| compound | symmetry | case | functional | remark | computed band gap [eV] | measured |
|---|---|---|---|---|---|---|
| lithium tantalum niobium oxide Li$_{2}$TaNbO$_{4}$ | P$\bar{3}$m1, No. 164 | 2/2 superlattice | TASK | doubtful: the cell may not be fully relaxed | 1.71 | - |
| tantalum niobium nitride TaNbN$_{2}$ | Pmma, No. 51 | 1/1 superlattice | r²SCAN-L | - | 0.00 | - |
| TiRu$_{3}$Al$_{2}$ intermetallic | Cmmm, No. 65 | - | DFT (PBEsol) | - | 0.00 | - |
| chromium molybdenum phosphide CrMoP$_{2}$ | P$\bar{6}$m2, No. 187 | 2/2 superlattice | HSEsol | - | 0.00 | - |
| zinc selenide ZnSe | P4$_{2}$/mnm, No. 136 | - | HSE12 | - | 2.84 | ZnSe (F-43m): band gap = 2.7 eV (p-type) |
| NbIrSi | F-43m | - | PBEsol+DMFT | - | 0.50 | - |
| TiNbIr$_{2}$SiGe | P$\bar{6}$m2, No. 187 | 2/2 superlattice | N12-SX | - | 0.00 | - |
| Na2SrSeS | P3m1 | 1 + 1 superlattice | WC | - | 2.53 | - |
| zirconium tin oxide ZrSnO$_{4}$ | Pmmn, No. 59 | 2/2 superlattice | RS-DDH | - | 3.82 | - |
| PdRu intermetallic | P$\bar{6}$m2, No. 187 | 1/1 superlattice | hybrid DFT (HSE06) | - | 0.00 | - |
| Hf$_{2}$NiCu$_{3}$Ga$_{2}$ intermetallic | P3m1, No. 156 | - | DFT (PBEsol) | - | 0.00 | - |
| SnGeO4 | I-4m2 | 1 + 1 superlattice | GW (G0W0@PBE) | - | 3.02 | - |
| manganese chromium boride MnCrB$_{2}$ | P2/c, No. 13 | 2/2 superlattice | HSE12 | - | 0.00 | - |
| indium aluminum gallium selenide In$_{2}$AlGaSe$_{6}$ | R3m, No. 160 | 2/2 superlattice | DFT (r2SCAN) | - | 0.93 | - |
| AgAuIn4 | P4/nbm | 1 + 1 superlattice | vdW-DF-cx | - | 0.00 | - |
| rhenium boride ReB | I4$_{1}$/amd, No. 141 | - | hybrid DFT (HSE06) | - | 0.00 | - |
| tin tungsten oxide SnWO$_{4}$ | I4$_{1}$md, No. 109 | - | DFT (r2SCAN) | - | 0.00 | SnWO4 (β, cubic, P213): band gap = 2.6 eV |
| MnCo$_{2}$Al$_{2}$Ga$_{2}$ intermetallic | P4/mmm, No. 123 | 2/2 superlattice | DFT (PBEsol) | - | 0.00 | - |
| cesium manganese bromide CsMnBr$_{3}$ | P6$_{3}$/mmc, No. 194 | - | DFT (LDA) | not the ground state | 0.82 | - |
| B1 TaC | - | - | hybrid DFT (HSE06) | - | 0.00 | - |
| Rb2Pt3Se4 | Fmmm | - | MS2 | - | 1.24 | - |
| LuOBr | - | isolated sheet | r²SCAN+D4 | - | 4.24 | - |
| LaRhPdSbAs | P4/nmm, No. 129 | - | DFT (r2SCAN) | - | 0.00 | - |
| Ba$_{3}$SSe$_{2}$ | P$\bar{3}$m1, No. 164 | - | DFT (LDA) | - | 1.84 | - |
| Sc2Se3 | - | sheet | N12-SX | - | 2.30 | - |
| Rb2Pt3Se2S2 | Cmmm | 2 + 2 superlattice | HSE06@PBE | - | 2.10 | - |
| indium gallium phosphide InGaP$_{2}$ | P$\bar{4}$2$_{1}$m, No. 113 | 2/2 superlattice | hybrid DFT (HSE06) | - | 1.95 | InGaP2 (phase not stated): band gap = 1.83 eV (p-type) |
| PtGeSe | P2$_{1}$3, No. 198 | - | GLLB-SC | - | 0.78 | - |
| palladium nickel germanide PdNiGe | P4/nmm, No. 129 | - | hybrid DFT (HSE06) | - | 0.00 | - |
| Ta$_{3}$Ni$_{2}$ intermetallic | I4/mmm, No. 139 | - | DFT (LDA) | - | 0.00 | - |
| Pb$_{2}$CdHgS$_{3}$Se | R3m, No. 160 | 1/1 superlattice | DFT (PBEsol) | - | 0.24 | - |
| wurtzite-derived Zn$_{2}$PN$_{3}$ | - | - | DFT (LDA) | - | 3.01 | band gap = 3.8 eV (powder, 295 K, diffuse reflectance) |